Co3O4 (Fd-3m): calculated and measured properties

### Shear modulus
| source | value | notes |
|---|---|---|
| LDA | 83.7 GPa | calculated |
| BLYP | 85.5 GPa | calculated |
| GGA-PBEsol | 82.28 GPa | calculated |
| r2SCAN+U | 89 GPa | calculated |
| PET-OMat-S (machine-learned potential) | 76.32 GPa | calculated |
| optB88-vdW | 82.2 GPa | calculated |
| HSE06 | 97.6 GPa | calculated |
| B3LYP | 98.7 GPa | calculated |
| PBE0 | 97.8 GPa | calculated |
| optB86b-vdW | 80.6 GPa | calculated |
| rVV10 | 80.2 GPa | calculated |
| r²SCAN | 90 GPa | calculated |
| revPBE | 81.6 GPa | calculated |
| GGA-PBE | 82.5 GPa | calculated |
| measured | 83.7 GPa | polycrystal, 295 K, resonant ultrasound spectroscopy |

### Density
| source | value | notes |
|---|---|---|
| GGA-PBEsol | 6.307 g/cm³ | calculated |
| GGA-PBE | 6.017 g/cm³ | calculated |
| r2SCAN+U | 6.05 g/cm³ | calculated |
| HSE06 | 6.12 g/cm³ | calculated |
| r2SCAN+U+rVV10 | 6.1 g/cm³ | calculated |
| r2SCAN+rVV10 | 6.19 g/cm³ | calculated |
| r²SCAN | 6.14 g/cm³ | calculated |
| measured | 6.07 g/cm³ | spinel |
| measured | 6 g/cm³ | - |
| measured | 6.17 g/cm³ | spinel, X-ray density |

### Poisson's ratio
| source | value | notes |
|---|---|---|
| vdW-DF3-opt2 | 0.333 | calculated |
| PBE+U | 0.316 | calculated |
| AM05 | 0.339 | calculated |
| r2SCAN+D4 | 0.33 | calculated |
| r²SCAN | 0.326 | calculated |
| PBE0 | 0.317 | calculated |
| MS2 | 0.327 | calculated |
| HSE06 | 0.316 | calculated |
| GGA-PBE | 0.323 | calculated |
| LDA | 0.352 | calculated |
| r2SCAN+rVV10 | 0.334 | calculated |
| GGA-PBEsol | 0.341 | calculated |
| BLYP | 0.303 | calculated |
| revPBE | 0.314 | calculated |
| measured | 0.308 | polycrystal, 295 K, resonant ultrasound spectroscopy |